Simulation summary

Formula	Symmetry	Case	Method	Remark	Result	experiment
SrCa	Pm-3m	-	DFT (PBEsol)	-	G_VRH 6.27 GPa; VRH-averaged elastic modulus E 16.45 GPa; elastic tensor component C11 16.27 GPa; elastic tensor component C12 13.73 GPa; elastic tensor component C44 15.34 GPa	-
TaNbO5	Immm	-	HSEsol	-	calculated largest gap near EF 3.118 eV; calculated HOMO-LUMO energy gap ΔEHL 3.118 eV	-
ZnAl6SnN8	Pm	O_N (site 4 of 6), 1/16 substitution	LAK	-	net spin magnetic moment per cell 1 μ_B; maximum spin magnetic moment on a single atom 0.330 μ_B	-
cubic palladium diselenide (001) surface	-	t_film = 12.4 Å	DFT (PBE)	-	work function φ 4.87 eV	PdSe2 (puckered pentagonal layered, Pbca): work function = 4.88 eV (film, 20 layers, Kelvin probe force microscopy)
SnGeBi4Te8	C2/m	free-standing 2D crystal, 2L	DFT-LDA	-	electron affinity 4.59 eV	-
Pb2O3 (lead sesquioxide)	P21/c	(010) facet, t_film = 11.5 Å	r2SCAN meta-GGA	-	calculated energy gap 1.09 eV	-
Si (silicon)	-	(001) facet, H-terminated 8.2 Å slab	DFT-LDA	-	calculated energy gap 1.33 eV	bulk Si (diamond, Fd-3m): band gap = 1.11 eV (298 K)
Al2BAs3	P3m1	P_As (next to 1 B), 1/12 substitution	DFT (PBEsol)	-	lattice parameter a 3.790 Å; c-axis lattice parameter 9.460 Å; ⟨dNN⟩ at the dopant site 1.971 Å; ΔV/V (per-atom volumes) -1.083 %	-
CsTlClI (110) surface	P4mm	t_film = 6.8 Å	WC	doubtful: it includes the strain energy of another functional's geometry	surface energy per unit area 0.09 J/m²	-
4H-silicon carbide	-	-	HSE06@PBE	-	calculated largest gap near EF 3.186 eV; calculated HOMO-LUMO energy gap ΔEHL 3.186 eV	band gap = 3.3 eV (4H, indirect)
KCu3O2	R-3m	Cu_i^{×}, vs. pure elements, 24 atoms/cell	DFT (PBEsol)	-	E_f 1.12 eV	-
Hf2Ti2CN3	R3m	-	DFT (PBEsol)	-	density of states within about 0.4 eV of the Fermi energy 0.339 states/eV per atom	-
GeBiSbSe4	R3m	-	HSE06 hybrid DFT	doubtful: the step to a band edge, which was taken from another method's bands, may not hold here	calculated Eg (direct) 0.168 eV	-
SnPtS3Se	Pm	free-standing 2D crystal, 2L	HSE06@PBE	doubtful	electron affinity 4.97 eV	-
Pb6SSe2Te3	C2/m	-	DFT (PBEsol)	-	ΔEf -0.45 eV per atom	-
LiHg3	P63/mmc	neutral Hg-on-Li antisite, 24-atom cell, Hg-rich	r2SCAN meta-GGA	-	E_f 0.38 eV	-
Al3AsP2	P3m1	Te_P (site 1 of 2), 1/18 substitution	DFT-LDA	doubtful	net spin magnetic moment per cell 0.000 μ_B; maximum spin magnetic moment on a single atom 0.000 μ_B	-
alpha-cristobalite SiO2	P41212	(001) surface, 7.1 Å film	HSE06@PBE	-	electron affinity 4.19 eV	SiO2 (phase not stated): electron affinity = 0.9 eV
HfZrC	Pmn21	-	DFT (PBEsol)	-	density of states within about 0.2 eV of the Fermi energy 0.659 states/eV per atom	-
β-Ge3N4	P63/m	(0001) surface, 6.2 Å film	DFT (PBEsol)	-	calculated energy gap 1.23 eV	-
NiZn	-	(110) film, about 8 Å thick, with Mn for the outermost Zn	BLYP	-	density of states within about 0.2 eV of the Fermi energy 0.598 states/eV per atom; spin polarization P close to the Fermi level -20.86 %; maximum spin magnetic moment on a single atom 3.944 μ_B	-
Sn5GeN8	Pm	-	DFT (PBEsol)	-	ΔEf 0.19 eV per atom	-
Ca4SiGe7	R3m	-	PET-OMat-S (machine-learned potential)	-	volume per atom 24.3 Å³/atom	-
magnesium metagermanate ilmenite (10-11) surface	-	t_film = 8.2 Å	DFT (PBEsol)	-	surface energy per unit area 1.75 J/m²	-
TiTaCo6	P4/mmm	Zr_Ta, 1/4 substitution	DFT (PBEsol)	-	density of states within about 0.4 eV of the Fermi energy 1.185 states/eV per atom	-
TiMo2 (010) surface	Fmmm	t_film = 6.9 Å	DFT (PBE)	-	surface energy per unit area 2.49 J/m²	-
Cs2CrS2	Ibam	Br_S, 12.5% Br doping	DFT (PBEsol)	-	density of states within about 0.4 eV of the Fermi energy 0.367 states/eV per atom; spin polarization P close to the Fermi level 94.47 %; net spin magnetic moment per cell 17 μ_B; maximum spin magnetic moment on a single atom 3.293 μ_B	-
tetragonal tin monoxide	-	free-standing 2D crystal, 4L	DFT-LDA	-	electron affinity 4.18 eV	SnO (P4/nmm): electron affinity = 3.8 eV (printed film about 4 nm thick, UPS)
Ti4ZnSnN2	P-6m2	Zn_Sn^{×}, vs. pure elements, 32 atoms/cell	rev-vdW-DF2	doubtful: it includes the strain energy of another functional's geometry	E_f -1.28 eV	-
AuBr (gold(I) bromide)	-	free-standing 2D crystal	DFT-LDA	-	electron affinity 3.06 eV	-
Sb2S3	-	Cd substituting for Sb (5-fold site) in a sheet, 25% Cd	DFT (PBE)	-	calculated largest gap near EF 0.747 eV; calculated HOMO-LUMO energy gap ΔEHL 0.000 eV	-
RbBC7	Amm2	-	HSE06@PBE	-	calculated energy gap 0.67 eV	-